Simulation summary

rutile germanium dioxide (P42/mnm), ε_[100] = +2%, uniaxial / PBEsol / calculated Eg: 1.56 eV; vs experimental value: unstrained GeO2 (rutile, P42/mnm): band gap = 4.68 eV (10 K, optical absorption)
cubic tin disulfide (SnS2) (Fd-3m) / HSEsol / calculated Eg: 1.85 eV; vs experimental value: SnS2 (P-3m1): band gap = 2.1 eV (n-type)
Ga2AlAsSb2 (Imm2), -3% biaxial strain in the (001) plane, other dimensions held / PBE0@PBE / calculated Eg: 1.70 eV
ZrS2, sheet, +4% uniaxial strain along a shortest lattice vector, other dimensions held / GFN1-xTB (tight binding) / calculated Eg: 1.00 eV
monoclinic Zn3S2Se (Cm) / PBE0@PBE / calculated Eg: 3.62 eV
GeSiN2O (P21), +1.5% biaxial strain in the (100) plane / HSE06@PBE / calculated Eg: 4.95 eV
monoclinic Ti3HfO8 (C2/m), +1.6% uniaxial deformation along [001], cell otherwise fixed / HSE06+D3(BJ)-ATM / calculated Eg: 3.41 eV
Mg3Zn3SSe5 (Cm), +2.25% biaxial strain in the (001) plane / r2SCAN / calculated Eg: 2.02 eV
CdP2O6 (C2/c), on the lattice of ZnP2O6 / r2SCAN / calculated Eg: 5.03 eV
trigonal ZnHgS2 (P3m1), at the lattice parameters of HgZnSe2 / LDA (remark: doubtful: the gap is so narrow that the bands may be crossed or inverted) / calculated Eg: 0.02 eV
tetragonal AlAgCo (I4mm), ε_[001] = -0.8%, uniaxial / RPBE / calculated Eg: 0.00 eV
orthorhombic Sn2NF4Cl (Pmmm) / PBE / calculated Eg: 0.00 eV